gallium aluminum nitride (GaAl3N4) in Cc, no. 9
functional: r2SCAN+D3(BJ)-ATM
computed maximum gap around the Fermi energy: 3.876 eV
computed energy gap between occupied and unoccupied states: 3.876 eV
observed: Al0.75Ga0.25N (alloy, wurtzite, P63mc): band gap 5.25 eV (film, 300 K, deep-UV photoluminescence)

SiP in P-3m1, neutral P vacancy, 36-atom cell
functional: DSH
computed energy gap between occupied and unoccupied states: 0.000 eV

intermetallic CuZn3Ga in Cmcm, no. 63
functional: r2SCAN meta-GGA
lattice parameter a: 4.287 angstrom
unit-cell parameter b: 11.61 angstrom
c-axis lattice parameter: 5.739 angstrom
theoretical density: 7.662 g cm⁻³
average distance from each atom to its closest neighbor: 2.523 angstrom
separation of the closest pair of atoms: 2.497 angstrom

scandium copper oxide (ScCu2O4) in I41/a, no. 88, neutral O vacancy (VO), 28 atoms per supercell
functional: r2SCAN meta-GGA
maximum atomic displacement in the host lattice: 0.260 angstrom

CsNiC2N2Cl in I4/mmm, no. 139, neutral Cs vacancy (VCs), 28 atoms per supercell
functional: DFT (PBEsol)
M_tot per cell: 3.001 μB
largest on-site spin moment: 1.219 μB

tantalum tungsten nitride (TaW3N4) in P-6m2, no. 187, (11-20) facet, t_film = 5.7 Å
functional: PET-OMat-S (machine-learned potential)
surface energy γ: 1.8 J m⁻²

InGa5P4As2 in Cm, Cd substituting for Ga (site 4 of 5), 1 in 15
functional: SevenNet-l3i5 (machine-learned potential)
substitution energy: 0.8 eV

(010) double perovskite Ca2ScSbO6 surface, t_film = 8.5 Å
functional: HSE06 hybrid DFT
average distance from each atom to its closest neighbor: 2.010 angstrom
separation of the film's two opposite outermost atomic planes: 7.496 angstrom
separation of the closest pair of atoms: 1.881 angstrom

iron palladium antimonide (FePdSb4) in P21/c, no. 14, (010) facet, t_film = 9.5 Å
functional: DFT (PBEsol)
remark: doubtful: the cells may differ in a second way, such as a distortion that only some of them made, so their differences needn't come from the stated change
surface energy γ: 0.7 J m⁻²

intermetallic Ag4In in I4/m, no. 87, substitutional Li on the Ag site (LiAg), 3.12% Li doping
functional: r2SCAN meta-GGA
remark: doubtful
N(E) within ~0.4 eV of EF: 0.252 states/eV per atom

magnesium rhodium boride (MgRh3B) in Amm2, no. 38, neutral interstitial B (B_{i}), 30 atoms per supercell
functional: r2SCAN meta-GGA
maximum atomic displacement in the host lattice: 0.293 angstrom

Y3NiGa3Sn2 in P31m, neutral Sn vacancy, 27-atom cell, from the pure elements
functional: DFT (PBEsol)
E_form: 1.6 eV

Cd4Se3Te in P3m1, no. 156, neutral Cd-on-Te antisite (CdTe) (site 1 of 2), 48 atoms per supercell
functional: r2SCAN meta-GGA
average outward displacement of the defect's nearest neighbors: 0.006 angstrom
maximum atomic displacement in the host lattice: 0.227 angstrom

antimonselite (antimony selenide), two-dimensional crystal, 1 layer thick
functional: HSE06@PBE
ionisation energy: 5.5 eV
observed: Sb2Se3 (orthorhombic, Pbnm setting, Pnma): ionisation energy 5.13 eV ((100) face, XPS valence band edge and secondary electron cut-off)

IrSn in P-3m1, Pb substituting for Ir, 1 in 18
functional: r2SCAN meta-GGA
N(E) within ~0.4 eV of EF: 0.405 states/eV per atom

hafnium ruthenium nickel silicide (HfRuNiSi2) in I-4m2, no. 119, neutral Hf-on-Ru antisite (HfRu), 25 atoms per supercell
functional: r2SCAN meta-GGA
N(E) within ~0.4 eV of EF: 0.453 states/eV per atom

hafnium zirconium tin selenide (Hf2ZrSnSe8) in P3m1, no. 156, substitutional Bi on the Sn site (BiSn), sublattice concentration 1/4
functional: PET-OMat-S+D3(BJ) (machine-learned potential)
substitution energy: 1.0 eV

CuGeO3 in P21/c, (010) surface, 10.1 Å film
functional: r2SCAN meta-GGA
remark: doubtful: two programs disagree under PBEsol
magnetic moment: 0.2 μB/atom

Ga6S6TeSe2 in C2/m, no. 12
functional: rMS-RPBEl
N(E) within ~0.4 eV of EF: 0.208 states/eV per atom

Ba3NiO4 in R-3c
functional: PBEsol+DMFT
largest persistent d-electron local moment in the paramagnet: 1.881 μB
largest instantaneous d-shell moment m_inst: 1.925 μB

BaAgSn in P4/nmm
functional: HSE06 hybrid DFT
computed bandgap: 0.0 eV

In3GaAs3Sb in R3m, Ge substituting for Ga, 1 in 4
functional: HSE06 hybrid DFT
computed energy gap between occupied and unoccupied states: 0.000 eV

ThZn4 in I4/mmm, (100) surface, 8.4 Å film
functional: r2SCAN meta-GGA
workfunction: 4.0 eV

iridium tin telluride (IrSnTe4) in C2/m, no. 12, (010) facet, t_film = 4.1 Å
functional: DFT (PBEsol)
workfunction: 4.4 eV